Calculated properties

In experiments on AgPO3 (P21/c), the volume is 13.11 Å³/atom (diffraction). silver metaphosphate (AgPO₃) in #12 was studied in r2SCAN meta-GGA, where its average volume per atom equals 10.9 Å^3/atom. Measurements on unstrained AgInSe2 (I-42d) find a volume of 27.00 Å³/atom (diffraction). silver indium selenide (AgInSe₂) in #166 ((112̄0) biaxial strain, ε = +1.5%) was studied in HSE06 hybrid DFT, where its average volume per atom equals 23.1 Å^3/atom.